Benchmark for C11H9N3 (P-1)

Volume
- calculated, r²SCAN+rVV10: 9.46 Å³/atom
- lab: 10.06 Å³/atom (150 K, diffraction)